We ran DFT-r2SCAN on ordered Rb2Se0.5Te0.5 (space group No. 166) (ε_biax = -2.4% in the (11-20) plane) and found that its static dielectric constant is 6.

We ran DFT-r2SCAN on Sc2AgZn (space group Cmcm) and found that its electron-phonon resistivity at 300 K is 34 micro-ohm cm.

We ran SevenNet-l3i5 (machine-learned potential) on LiMgInO3 (space group Imm2) and found that its mean atomic volume is 11 Å3/atom.

We ran DFT-r2SCAN on CaZn2P2 (space group No. 164) (uniaxially strained by +3% along [11-20]) and found that its elastic strain energy is 7.301 meV atom⁻¹ and its uniaxial stress σ (positive in tension) is 4.022 GPa.

We ran DFT (LDA) on L21 ZrRu2Sn and found that its mean atomic volume is 16 Å3/atom.

We ran DFT (LDA) on VMnAl2 (space group No. 216) (uniaxially strained by -2% along [110]) (remark: doubtful: the gap is so narrow that the bands may be crossed or inverted) and found that its calculated bandgap is 0.1 eV.

We ran DFT-PBEsol on In5SnBi2SbTe (space group No. 1) and found that its bulk modulus B0 is 37 GPa.

We ran DFT-HSE06 on Sr3VO4 (space group P2/c) and found that its lowest Γ-point phonon frequency excluding acoustic modes (imaginary reported as negative) is 95.20 cm^-1.

When Ba3ZnO4 (space group No. 167) is calculated with rigid-ion Morse (force field), the bulk modulus B0 is 60 GPa.

When Pb2CdSnS4 (space group No. 160) is calculated with DFT-r2SCAN, the ΔHf is -0.6 eV/atom.

We ran DFT-r2SCAN on Al2B3N5 (space group No. 119) (external pressure of 2.5 GPa) and found that its calculated smallest direct gap is 3.870 eV.

When RhTeS2 (space group No. 12) is calculated with N12, the lowest Γ-point phonon frequency excluding acoustic modes (imaginary reported as negative) is 42.65 cm^-1.

We ran MEAM (force field) on L12 CrNi3 and found that its lowest Γ-point phonon frequency excluding acoustic modes (imaginary reported as negative) is 190.8 cm^-1.

We ran DFT-PBEsol on AgAlGeO4 (space group No. 82) and found that its mean atomic volume is 14 Å3/atom.

When CdAgGaSe2S (space group P1) is calculated with DD-PBE0, the calculated smallest direct gap is 1.016 eV.

When Pb3HgSe2Te2 (space group No. 156) is calculated with DFT-r2SCAN (remark: without LO-TO splitting), the maximum zone-center phonon frequency (no LO-TO splitting) is 157 cm^-1.

Experiment gives Ru (P63/mmc) a volume of 13.55 Å³/atom (diffraction). We ran DFT-r2SCAN on Ru (space group Fmm2) and found that its mean atomic volume is 14 Å3/atom.

When gamma-SrRh2As2 is calculated with DFT-HSE06, the ΔHf is -1.0 eV/atom.

When ordered Ga0.75In0.25N (space group No. 160) is calculated with AM05, the mean atomic volume is 12 Å3/atom.

When MnCo2Pb (space group No. 225) is calculated with DFT-HSE06 (remark: doubtful), the ΔHf is 0.0 eV/atom.

We ran DFT-PBEsol on RbYIn2Br6 (space group No. 146) and found that its calculated smallest direct gap is 2.956 eV.

When MnNi2Zn4 (space group R-3m) is calculated with DFT-PBEsol, the calculated bandgap is 0.0 eV.

We ran DFT-r2SCAN on RuAg4 (space group No. 166) and found that its mean density of states in a window of roughly ±0.2 eV centred on EF is 0.497 states/eV per atom, its spin polarisation near the Fermi level is -31.78 % and its largest atomic spin magnetic moment is 1.388 μ_B.

We ran DD-r²SCANH on CdGaAsSe (space group No. 160) and found that its calculated bandgap is 1.1 eV.